DFT results

- AsY (space group F-43m, cubic): DFT-HSE06 calculated band gap 2.3 eV
- M-Nb2O5: DFT-HSE06 calculated band gap 2.9 eV [expt.: Nb2O5 (phase not stated): band gap = 3.4 eV (n-type)]
- NiO3Sm (space group R-3, rhombohedral): DFT-HSE06 (remark: 4f levels left out) calculated band gap 1.5 eV
- Ac2HfMgTe6 (space group P2_1/c, monoclinic): DFT-HSE06 calculated band gap 1.4 eV
- F24Rb14Si4Te3 (space group R3, rhombohedral): DFT-HSE06 calculated band gap 3.4 eV
- As2Ba2Cd (space group Pnma, orthorhombic): DD-RSH-CAM with spin-orbit coupling calculated band gap 1.0 eV
- AcTaO4 (space group Pnma): DFT-HSE06 calculated band gap 4.9 eV
- Cl3CsMg (space group P6_3/mmc, hexagonal): DFT-HSE06 calculated band gap 6.8 eV [expt.: band gap = 8.5 eV]